compound & space group & system & functional & remark & result & experiment \\
\hline
Ag2CeAs2 & P-3m1 & (11-20)-oriented surface, 4.4 Å film & DFT-PBE & - & mean distance to the nearest neighbour 2.668 Å; distance between the film's outermost nuclei 2.334 Å; shortest distance between two atoms 2.623 Å & - \\
ReW2MoTe8 & Pm & - & PBE+D3(BJ) & - & energy of formation -0.10 eV per atom & - \\
ordered Hf0.75Zr0.25O2 & I-42m & neutral Hf(Zr), 48-atom cell & DFT (r2SCAN) & - & calculated widest gap near the Fermi level 5.070 eV; calculated gap between filled and empty levels 5.070 eV & - \\
CrSi2-type TaGe2 & - & (0001)-oriented surface, 11.2 Å film & DFT-PBEsol & - & calculated band gap 0.00 eV & bulk TaGe2 (C40, P6222): band gap 0 eV (a metal, no gap) \\
FeBC & P63mc & (10-10) surface, 9.4 Å film & DFT-PBE & doubtful: the cells may differ in a second way, such as a distortion that only some of them made, so their differences needn't come from the stated change & work function 4.19 eV & - \\
ordered InTe0.25Se0.5S0.25 & P3m1 & Al(In) (site 2 of 4), 1 in 16 & PET-MAD-S 1.6+D3(BJ) (machine-learned potential) & - & substitution energy -0.19 eV & - \\
antifluorite Li2S & Fm-3m & (110) surface, 6.1 Å film & WC & - & electron affinity 2.15 eV & - \\
PtPdSi2 & Pmn2_1 & (100)-oriented surface, 5.3 Å film & DFT-PBE & - & work function 4.69 eV & - \\
B31 NiSi & - & - & CHGNet 0.3.0 (machine-learned potential) & - & volume 12.2 Å³ per atom & volume 12.09 Å³/atom (diffraction) \\
AgSrN & P4_2/mmc & C(N), 1 in 8 & DFT-PBE & doubtful: the k-mesh, or the interpolation on it, may be too coarse & net spin moment of the cell 0.333 μB; largest spin moment on one atom 0.081 μB & - \\
CoFe & - & (010)-oriented film, about 10 Å thick ({110} on the underlying cubic axes), with W for the outermost Fe & DFT (LDA) & - & density of states within about 0.2 eV of the Fermi level 1.385 states/eV per atom; spin polarisation near the Fermi level -41.83 %; largest spin moment on one atom 2.582 μB & - \\
alpha-HfNBr & - & neutral V(Hf), 24-atom cell & optB88-vdW & doubtful: the moment doesn't fit the electron count, so bands are partly filled on this k-mesh & net spin moment of the cell 3.639 μB; largest spin moment on one atom 0.477 μB & - \\
Cu2Al3 & P-3m1 & (0001) surface, 10.1 Å film & SevenNet-0 (machine-learned potential) & - & surface energy 0.93 J/m² & - \\
ZrGeSi4N8 & Pm & - & GFN1-xTB (tight binding) & doubtful: it relaxed to a cell whose proportions differ from the given one's by over 8% & bulk modulus 136 GPa & - \\
GeSi2O6 & C2 & - & HSE06@PBE & - & calculated band gap 6.30 eV & - \\
TiNbRu4Al2 & R-3m & - & r2SCAN+D3(BJ) & doubtful & density of states within about 0.4 eV of the Fermi level 0.448 states/eV per atom & - \\